Calculated properties

## PtS2 [P-3m1], sheet, 3 layers
DFT-HSE06 results
calculated minimum direct band gap: 1.732 eV

## hexagonal CdCsBr3(10-10) surface, 19.8 Å slab
DFT-PBEsol results
ionization potential (IP): 5.7 eV

## WTa(100) surface [Cmmm, orthorhombic], 9.7 Å slab
DFT-PBE results
E_vac − EF: 4.0 eV

## Cu2Ni(110) surface [Fm-3m, cubic], 11.4 Å slab
DFT-PBEsol results
E_vac − EF: 4.9 eV

## wurtzite GaN [P63mc], Pb substituting for Ga, 1 in 18
LAK results
remark: doubtful: it includes the strain energy of another functional's geometry
substitution energy E_sub: 4.7 eV

## AlNiRuTi(110) surface [P4mm, tetragonal], 10.7 Å slab
DFT-r2SCAN results
calculated energy gap: 0.0 eV

## AlKF4(100) surface [I-4m2, tetragonal], 7.3 Å slab
r2SCAN+rVV10 results
specific surface energy: 0.3 J/m²

## r-BN
r2SCAN+rVV10 results
cell volume per atom: 9 Å³/atom
measured: BN (F-43m): volume 5.91 Å³/atom (diffraction)

## ordered Ga0.2Al0.8As(100) surface [I-4, tetragonal], 4.5 Å slab
PBE+D3 results
E_vac − E_CBM: 4.6 eV

## Ge3Si3N8 [R-3m], Al substituting for Ge, 1 in 6
PET-OMat-S (machine-learned potential) results
substitution energy E_sub: -1.8 eV

## Hf3Si3N8 [Imm2, orthorhombic]
DFT (LDA) results
E_f: -1.7 eV atom⁻¹

## Cu2Sb [P4/nmm, tetragonal]
DFT (LDA) results
density of states N(E) averaged over approximately EF ± 0.4 eV: 0.299 states/eV per atom

## NiPdGeSi [Pmc21, orthorhombic]
DFT-PBEsol results
a-axis length: 3.433 Å
unit-cell edge length b: 5.914 Å
lattice parameter c: 5.440 Å
D_calc: 7.993 g/cc
mean nearest-neighbor separation: 2.358 Å
minimum nearest-neighbour distance: 2.314 Å

## ReW3(010) surface [Immm, orthorhombic], 6.6 Å slab
WC results
density of states N(E) averaged over approximately EF ± 0.2 eV: 0.793 states/eV per atom

## rock-salt MgO(110) surface, 12.0 Å slab
MS2 results
E_vac − E_CBM: 2.5 eV
measured: MgO (Fm-3m): electron affinity 0.85 eV

## ordered Sn0.75Ge0.25O2 [Immm, orthorhombic], point defect As_{O} (site 3 of 3), 1 out of 16
DFT-PBE results
calculated maximum bandgap in the neighbourhood of the Fermi energy: 0.233 eV
calculated ε(lowest unoccupied) − ε(highest occupied): 0.000 eV

## VNbTaN3 [P-6, hexagonal], point defect S_{N}, 16.7% S substitution
DFT-PBEsol results
a-axis length: 5.207 Å
lattice parameter c: 2.869 Å
avg. dopant–NN distance (5 neighbors): 2.316 Å
volume change per atom: 8.592 %

## Ag8SO3 [F-43m, cubic]
DFT-PBE results
D_calc: 6.361 g/cc
mean nearest-neighbor separation: 2.117 Å
a-axis length: 9.949 Å
average bond length from O to its 4 closest atoms: 2.118 Å
average bond length from S to its 4 closest atoms: 2.263 Å

## dhcp Pd(0001) surface, 6.8 Å slab
optB88-vdW results
E_vac − EF: 5.5 eV
measured: Pd (Fm-3m): work function 4.99 eV (Richardson value, thermionic emission)

## B8 AlAs, point defect Al_{i}^{0}, As-rich limit, 72-atom supercell
DFT-r2SCAN results
remark: doubtful
defect formation energy: 1.4 eV

## Cu2O [Pn-3m], (111) surface, 4.9 Å film
DFT-PBEsol results
specific surface energy: 0.9 J/m²

## MnP2O6 [P-31m, trigonal], point defect F_{O}, 1 out of 18
DFT-PBEsol results
a-axis length: 4.532 Å
lattice parameter c: 4.731 Å
avg. dopant–NN distance (2 neighbors): 1.960 Å
volume change per atom: 2.219 %

## PtHfSi(010) surface [Pnma, orthorhombic], 5.9 Å slab
rev-vdW-DF2 results
remark: doubtful: it includes the strain energy of another functional's geometry
specific surface energy: 2.5 J/m²

## PbCdSSe [R3m], (11-20) surface, 4.2 Å film
DFT-PBE results
calculated minimum direct band gap: 1.704 eV

## Ta2O5(100) surface [Cmmm, orthorhombic], 5.8 Å slab
DFT-r2SCAN results
ionization potential (IP): 6.4 eV

## PtSeTe [P3m1, trigonal], atomically thin sheet, 2 ML
PBE+D3(BJ) results
mean nearest-neighbor separation: 2.601 Å
thickness between the outermost atoms: 7.709 Å
average interlayer spacing: 5.004 Å

## YSc2N3 [P-3m1]
PET-OMat-S (machine-learned potential) results
modulus of rigidity (Hill average): 134.0 GPa
modulus of elasticity (Hill average): 321.0 GPa
elastic constant C11: 355.9 GPa
elastic constant C12: 92.86 GPa
elastic constant C13: 80.65 GPa
elastic constant C33: 373.5 GPa

## NbHfC2 [R-3m, rhombohedral]
DFT-r2SCAN results
density of states N(E) averaged over approximately EF ± 0.2 eV: 0.296 states/eV per atom
⟨vF⟩: 6.803 10⁵ m/s

## tr3-CaSi2, biaxially strained by -1.2% in the (0001) plane
DFT-PBEsol results
a-axis length: 3.764 Å
lattice parameter c: 15.75 Å
measured: unstrained CaSi2 (3-layer polytype, R-3m): a = 3.825, c = 15.882 Å (powder X-ray diffraction)

## InGaAl2O6 [Cm]
DFT (LDA) results
directionally averaged hole effective mass (harmonic mean): 3.056 m_e

## ordered Ga0.6Al0.4P0.6As0.4(100) surface [Imm2, orthorhombic], 3.9 Å slab
DFT-PBEsol results
ionization potential (IP): 5.5 eV

## Zn2GeO4(110) surface [I-42d, tetragonal], 7.6 Å slab
DFT-PBE results
remark: doubtful: it includes the strain energy of another functional's geometry
specific surface energy: 0.8 J/m²